SrScAgS3 (space group Cmcm)
functional: DFT (PBEsol)
volume: 20.6 Å³ per atom

In₄N₃P (space group P3m1, #156)
functional: PET-OMat-S (machine-learned potential)
volume: 18.4 Å³ per atom

NbSi₄C₂Ge₃ (space group Imm2, #44)
functional: GFN1-xTB (tight binding)
volume: 17.5 Å³ per atom

SrMoF₆ (space group R-3, #148)
functional: PET-OMat-S (machine-learned potential)
volume: 21.6 Å³ per atom

BaSrCaFeO₅ (space group Imm2, #44)
functional: hybrid DFT (HSE06)
volume: 14.1 Å³ per atom

Ba2LiO2Br (space group R-3m)
functional: SevenNet-0 (machine-learned potential)
volume: 26.8 Å³ per atom

HfTaNbC3 (space group P4mm)
functional: AM05
volume: 11.4 Å³ per atom

Sc₄RuCo (space group I422, #97)
functional: DFT (PBEsol)
volume: 18.6 Å³ per atom

NbPt2 (space group Immm), -0.8% biaxial strain in the (001) plane
functional: SOGGA11
volume: 15.6 Å³ per atom
measured: unstrained NbPt2 (Immm): volume = 15.60 Å³/atom (diffraction)

Cu4Zn2Si2Se5S3 (space group P1)
functional: CHGNet 0.3.0 (machine-learned potential)
volume: 20.5 Å³ per atom

Ti₅WAu₂ (space group P-4m2, #115)
functional: PET-OMat-S (machine-learned potential)
volume: 16.5 Å³ per atom

BaAg₂GeS₂Te₂ (space group C2, #5)
functional: DFT (LDA)
volume: 25.8 Å³ per atom